Calculated properties

stannite CZTSe / optB88-vdW / calculated largest energy gap near the Fermi level 0.531 eV / calculated highest occupied to lowest unoccupied eigenvalue gap 0.000 eV; vs observed: Cu2ZnSnSe4 (tetragonal (kesterite or stannite), I-4): band gap 0.93 eV (300 K, spectroscopic ellipsometry)
cubic MoAl₁₂ (Im3̄), (001) facet, 11.3 Å thick / PBEsol / specific surface energy 1.34 J/m2
monoclinic Ga₃Se₂S (Cm), 2D sheet, layer number N = 1 / PBE+D3(BJ) / cleavage energy E_cl 0.30 J/m2
cubic Ba₂PbHfO₆ (Fm3̄m) / PBEsol / lattice constant a 8.413 angstrom / density 8.437 g/cc / average distance from each atom to its closest neighbor 2.247 angstrom / mean Ba–neighbor distance (12 nearest neighbors) 2.975 angstrom
rhombohedral In₂PAs (R3m), (112̄0) facet, 6.4 Å thick / LDA / calculated band gap E_g 0.59 eV
Sn2S3Te (Imm2), (110) surface, 16.3 Å film / PBE / average distance from each atom to its closest neighbor 2.631 angstrom / distance between the top and bottom atomic planes of the slab 14.76 angstrom / smallest interatomic separation 2.491 angstrom
rhombohedral MoSiC₂ (R3m), (112̄0) facet, 9.3 Å thick / PBEsol / E_vac − E_F 4.51 eV
rhombohedral Zr₄C₃N (R3̄m), boron atom occupying a nitrogen lattice site, 1-in-4 replacement / PBEsol / lattice constant a 3.298 angstrom / lattice parameter c 32.27 angstrom / average distance from the dopant site to its 6 nearest neighbors 2.360 angstrom / atomic volume change ΔΩ/Ω_0 1.008 %
wurtzite aluminum phosphide (P6₃mc), (101̄0) facet, 6.7 Å thick / PBEsol / specific surface energy 0.85 J/m2
monoclinic Au₄Pb₂AsP₂Sb (Cm) / PET-MAD-S 1.6 (machine-learned potential) / bulk modulus B_0 61 GPa
hexagonal LiAg₃ (P6₃/mmc), (0001) biaxial strain, ε_∥ = +3% / r²SCAN (remark: doubtful) / near-Fermi-level density of states (DOS, window half-width ≈ 0.4 eV) 0.246 states/eV per atom
orthorhombic NaNO₂ (sodium nitrite) (Imm2), (100) facet, 3.5 Å thick / PBE+D2 / CBM depth below vacuum 2.88 eV
WV2MoO10 (P-4) / LAK (remark: doubtful) / atomic volume 13.8 Å3/atom
NaBiSSe (Pmn21), (100) surface, 8.4 Å film / PBEsol / calculated band gap E_g 0.56 eV
rhombohedral Ba₃SrSi₈ (R32) / r2SCAN+rVV10 / bulk modulus B_0 60 GPa
orthorhombic HfTiN (Pmn2₁), (100) facet, 9.4 Å thick / PBEsol / specific surface energy 2.72 J/m2